Calculated properties

rigid-ion Morse (force field) predicts that orthorhombic perovskite magnesium metagermanate (remark: without LO-TO splitting) has a highest zone-center phonon frequency of 914 cm-1. When MgGeO3 (R-3) is measured, the highest zone-centre phonon is 722 cm⁻¹ (powder, Raman and infrared spectroscopy). DFT (PBE) predicts that a neutral Zn-on-Mg antisite in Mg2AgZn (Fm-3m) (32-atom cell) has a mean outward shift of the defect site's first shell of neighbours of -0.066 Å and a largest shift of a host atom of 0.079 Å. LAK gives ReAuO4 (I4_1/a, no. 88) a hole mass (harmonic mean over directions) of 1.688 m_e. rVV10 gives a 2D slab of ScSbSeTe2 (R3m, no. 160) (1 layer) (remark: doubtful) an electron affinity of 4.27 eV.